Computed values

We ran r²SCANh on ScLuO3 (space group R32) and found that its theoretical minimum direct band gap is 5.877 eV. We ran HSE06@PBE on andalusite (Al2SiO5) (+4.5% uniaxial strain along [001]) and found that its theoretical minimum direct band gap is 6.524 eV. When unstrained Al2SiO5 (andalusite, Pnnm) is measured, the band gap is 9.2 eV (300 K, normal-incidence specular reflectance). When ordered Si0.125Ge0.875 (space group Pmm2) is calculated with LDA (remark: doubtful: the gap is so narrow that the bands may be crossed or inverted), the theoretical minimum direct band gap is 0.032 eV. When magnesium telluride (space group P63mc) is calculated with PBE0, the theoretical minimum direct band gap is 3.944 eV. In the lab, MgTe (zincblende, F-43m) shows a band gap of 3.4 eV (direct, low temperature). We ran HSE06@PBE on ordered Sn0.5Ge0.5O (space group Cmc21) (at 1 GPa) and found that its theoretical minimum direct band gap is 2.834 eV. We ran PBE on ScPb2SbO6 (space group Fm-3m) (-1% biaxial strain in the (111) plane) (remark: doubtful: the cells may differ in a second way, such as a distortion that only some of them made, so their differences needn't come from the stated change) and found that its theoretical minimum direct band gap is 2.803 eV. When rock-salt strontium telluride (space group Fm-3m) is calculated with PBEsol, the theoretical minimum direct band gap is 2.354 eV. In experiments on SrTe (Fm-3m), the smallest direct gap is 3.6 eV (optical spectroscopy). When AlB3N4 (space group P3m1) (+2% biaxial strain in the (11-20) plane, other dimensions held) is calculated with HSE06, the theoretical minimum direct band gap is 6.043 eV. We ran PBE on potassium niobium oxide (space group Pm-3m) (+2.4% uniaxial strain along [111]) and found that its theoretical minimum direct band gap is 2.076 eV. When double perovskite strontium magnesium molybdate (space group I4/m) is calculated with TPSS, the theoretical minimum direct band gap is 2.238 eV. Experiment gives it a band gap of 2.7 eV (powder, diffuse reflectance). When antimony selenobromide (space group Pnma) (on the lattice of SbSBr) is calculated with PBEsol+D3(BJ), the theoretical minimum direct band gap is 1.393 eV. We ran PBEsol on Li2TaSbO6 (space group R3) (+1.2% biaxial strain in the (11-20) plane) and found that its theoretical minimum direct band gap is 3.409 eV. We ran HSE06 on ordered Cd0.5Hg0.5S0.5Se0.5 (space group R3m) and found that its theoretical minimum direct band gap is 0.795 eV. When PTO (space group Pm-3m) (on the lattice of PbHfO3) is calculated with GW (G0W0@PBE), the theoretical minimum direct band gap is 2.781 eV. When ordered W0.5Mo0.5O3 (space group P4mm) is calculated with r2SCAN, the theoretical minimum direct band gap is 0.479 eV. When SnCdO2 (space group P4mm) is calculated with PBE0@PBE, the theoretical minimum direct band gap is 1.991 eV.